Calculations on YIr2Ge2 [P4/nmm] with r²SCAN yield a bulk elastic modulus of 176 GPa.
Calculations on AuPo2Te3 [No. 63] with DFT-LDA yield a bulk elastic modulus of 56 GPa.
Calculations on NbMoO4 [No. 109] with r2SCAN+U yield a bulk elastic modulus of 215 GPa.
With r²SCAN, we obtain for YSc3Tc8 [No. 156] a bulk elastic modulus of 193 GPa.
Calculations on Sn6GeAs7 [No. 148] with r²SCAN yield a bulk elastic modulus of 73 GPa.
Calculations on ScZn2 [P63/mmc] with GGA-PBEsol yield a bulk elastic modulus of 93 GPa.
With r2SCAN+U, we obtain for Mg3WO6 [No. 14] a bulk elastic modulus of 155 GPa.
Calculations on CuBe4O5 [No. 5] with r2SCAN+U yield a bulk elastic modulus of 204 GPa.
With r²SCAN, we obtain for ordered Rb0.5K0.5BaTiNbO6 [No. 6] a bulk elastic modulus of 110 GPa.
With r2SCAN+U, we obtain for VP2O6 [No. 15] a bulk elastic modulus of 89 GPa.
With r²SCAN, we obtain for Cu3GeO4 [No. 160] a bulk elastic modulus of 102 GPa.
With r²SCAN, we obtain for ScZrNb2N4 [No. 166] a bulk elastic modulus of 280 GPa.
Calculations on Na3BeF5 [No. 140] with r²SCAN yield a bulk elastic modulus of 48 GPa.
With r²SCAN, we obtain for Cu5HgSn2Te4Se4 [No. 3] a bulk elastic modulus of 57 GPa.
With r2SCAN+rVV10, we obtain for Cd4BeTe5 [No. 119] a bulk elastic modulus of 45 GPa.
With r²SCAN, we obtain for SrHoNiH5 [No. 14] a bulk elastic modulus of 54 GPa.
Calculations on Cd2AuInTe4 [Pmn21] with r2SCAN+rVV10 yield a bulk elastic modulus of 46 GPa.
Calculations on Cd3InAsSe2S [Pmm2] with r²SCAN yield a bulk elastic modulus of 54 GPa.
With r2SCAN+rVV10, we obtain for PbSn9O20 [No. 10] a bulk elastic modulus of 206 GPa.
Calculations on D019 ZrNi3 with r²SCAN yield a bulk elastic modulus of 188 GPa.
With r²SCAN, we obtain for Sc4Ru3In [No. 123] a bulk elastic modulus of 119 GPa.
With r²SCAN, we obtain for Ca2PtO4 [Pbam] a bulk elastic modulus of 132 GPa.
With r²SCAN, we obtain for Fe3CoAs4 [No. 6] a bulk elastic modulus of 94 GPa.
With r²SCAN, we obtain for Sr3Mg2CdZn3Sb6 [No. 62] a bulk elastic modulus of 44 GPa.
Calculations on ordered Mg5.5Zn0.5NO10H7F4 [No. 1] with r2SCAN+rVV10 yield a bulk elastic modulus of 49 GPa.
Calculations on delafossite CuFeO2 [No. 166] with r2SCAN+U yield a bulk elastic modulus of 161 GPa. In experiments on CuFeO2 (R-3m), the bulk modulus is 148 GPa (powder, high-pressure X-ray diffraction).
With r2SCAN+rVV10, we obtain for ordered Hg0.375Zn0.625Se [No. 81] a bulk elastic modulus of 62 GPa.
Calculations on TaMoN [No. 129] with GGA-PBEsol yield a bulk elastic modulus of 329 GPa.
With r2SCAN+U, we obtain for Ni5O8 [No. 2] a bulk elastic modulus of 183 GPa.
With r2SCAN+D4, we obtain for LiAgSe [No. 166] a bulk elastic modulus of 49 GPa.
Calculations on beta-V2O5 [No. 11] with r2SCAN+U+rVV10 yield a bulk elastic modulus of 66 GPa. Measurements on V2O5 (Pmmn) find a bulk modulus of 50 GPa.
With r²SCAN, we obtain for Fe8Co7Cu [Pm-3m] a bulk elastic modulus of 196 GPa.